Calculated properties

K$_3$TeO$_4$F (space group P-43m, cubic); DFT (PBEsol); ΔH$_f$ -1.7 eV per atom
chalcopyrite CuGaTe$_2$, +1% uniaxial deformation along [110]; GLLB-SC; CBM effective mass 0.07 mₑ
MgIn$_5$O$_8$ (space group F-43m, cubic); LAK (remark: doubtful: it includes the strain energy of another functional's geometry); ΔH$_f$ -2.0 eV per atom
Ti$_4$CoAu$_8$Al$_3$ (space group P4/mmm, tetragonal), under 8 GPa pressure; DFT (PBEsol); near-Fermi-level density of states (DOS, window half-width ≈ 0.4 eV) 0.827 states/eV per atom; degree of spin polarisation around E$_F$ -18.44 %; maximum spin magnetic moment on a single atom 1.443 μ_B
ZrNb3Os (space group R3m); hybrid DFT (HSE06); near-Fermi-level density of states (DOS, window half-width ≈ 0.2 eV) 0.742 states/eV per atom
CrPt5P (space group P4/mmm), spins up-up-down; DFT (LDA); magnetization M 0.1 Bohr magnetons per atom
Mn$_3$Co$_4$Sn$_2$ (space group P-3m1, trigonal); PET-OMat-S (machine-learned potential); ΔH$_f$ 0.0 eV per atom
CdZn$_4$Se$_4$Te (space group R3m, rhombohedral), -1% biaxial strain parallel to (0001); PET-OMat-S (machine-learned potential); V/N 26 Å³ per atom
GePb$_6$C$_6$Sn (space group R3m, rhombohedral); DFT (r2SCAN); ΔH$_f$ 1.2 eV per atom
In$_5$GaAs$_2$Sb$_4$ (space group Pm, monoclinic), +1% strain along [010], no Poisson relaxation; DFT (r2SCAN); strain energy E$_s$ 0.785 meV/atom; uniaxial stress (tension positive) 0.927 GPa
CsMnC$_3$N$_3$ (space group Fm-3m, cubic), -0.75% uniaxial deformation along [111]; PET-OMat-S (machine-learned potential); V/N 16 Å³ per atom
Ba$_2$RuBiO$_6$ (space group Fm-3m, cubic); DFT (r2SCAN) (remark: not the ground state); V/N 15 Å³ per atom; vs measured: Ba2RuBiO6 (Cmcm): volume 15.85 Å³/atom (293 K, diffraction)